Computed values

[GGA-PBE] WAs (space group P4/nmm, #129): formation energy from the elements = 0.12 eV per atom
[r2SCAN meta-GGA] Pt2LaBa (space group Pmmn, #59): total magnetic moment per atom = 0.00 μ_B/atom
[r2SCAN+rVV10] Th2COF2 (space group P2/m, #10): volume = 15.9 Å3/atom
[r2SCAN+U] FeMnSr2O6 (space group P4/mmm, #123) (remark: the magnetic order is undecided): total magnetic moment per atom = 0.00 μ_B/atom
[r2SCAN meta-GGA] Al4ThLa2 (space group Immm, #71): formation energy from the elements = -0.44 eV per atom
[r2SCAN+rVV10] Pb2LiSe6 (001) surface (space group I4/mcm, #140): surface energy per unit area = 0.35 J/m²
[r2SCAN+rVV10] Al4Te3S3 (space group Cm, #8): calculated density = 3.54 g cm⁻³, ΔE vs. competing phases = 16 meV/atom, cohesive energy of the solid = 4.04 eV per atom
[r2SCAN+rVV10] KSiHS (001) surface (space group C2/m, #12): surface energy per unit area = 0.34 J/m²
[RPBE] BiPt2Mg2Sb (0001) surface (space group R3m, #160): DFT-RPBE adsorption energy E_ads of H = -0.18 eV, adsorption energy of CH3 calculated with the RPBE functional = 1.01 eV, difference in adsorption energy (H minus CH3) calculated with the RPBE functional = -1.19 eV
[HSE06 hybrid DFT] NbTlOCl4 (space group C2, #5): theoretical band-gap energy = 2.62 eV
[r2SCAN meta-GGA] B2 AlPd: total magnetic moment per atom = 0.00 μ_B/atom
[r2SCAN+rVV10] 2H-zinc(II) selenide: formation energy from the elements = -0.82 eV per atom [observed: ZnSe (F-43m): formation enthalpy -163 kJ/mol (298 K)]
[r2SCAN meta-GGA] CsB4CN3 (space group Cmcm, #63): total magnetic moment per atom = 0.00 μ_B/atom
[r2SCAN meta-GGA] InGe2SbO8 (space group C2/c, #15): volume = 10.5 Å3/atom
[r2SCAN+U] MnNiBa2O6 (space group P-3m1, #164): formation energy from the elements = -2.21 eV per atom
[r2SCAN meta-GGA] CuEuTeF (space group P4/nmm, #129) (remark: the magnetic order is undecided): largest atom-resolved magnetic moment = 6.76 Bohr magnetons, magnetic polarization J = 1.01 T, E(lowest non-FM order) − E(FM) = 0.0 meV per magnetic atom
[r2SCAN meta-GGA] AlGa3O6 (space group Cm, #8): formation energy from the elements = -2.38 eV per atom
[VASP (HSE06 on PBE+U geometries)] Ca–P in 30 nm of Ga18In18N36: transition level referenced to the VBM = 0.8171 eV, electron capture barrier = 0.0899 eV, log₁₀ τ_SRH = -8.91 s, η_int at 1000 A/cm² = 2.65 %
[GGA-PBEsol] Na8O10P2 (space group P-1, #2): theoretical direct band gap = 2.86 eV
[GGA-PBEsol] Ba3Al2Si2 (space group Immm): volume = 30.2 Å3/atom [observed: volume 29.86 Å³/atom (diffraction)]
[our DFT code (r2SCAN)] aluminum-doped 4H-SiC with a doping concentration of 10^18.3 cm⁻³, annealed at 1200 °C after growth at 2200 °C, an anion share of 1 and a hydrogen pressure of 10^−1 bar (remark: hydrogen from H2 or its compound with the anion, whichever gives it the lower chemical potential; in holes, at the solubility limit): log10 of the maximum achievable doping in cm⁻³ = 20.65
[r2SCAN meta-GGA] Pb2RbF5 (space group Cccm, #66): calculated density = 6.00 g cm⁻³, cohesive energy of the solid = 3.94 eV per atom
[r2SCAN meta-GGA] ZrO2: monoclinic ZrO2 with 1 C and 1 Y added, and 1 Zr removed, in charge state −1, structure 4ad6f3: E − E_initial = -0.20 eV
[r2SCAN+rVV10] Cs2Ta3SnSb4 (space group R-3m): calculated density = 7.73 g cm⁻³, cohesive energy of the solid = 4.52 eV per atom, density of states at the Fermi level = 0.196 per eV per atom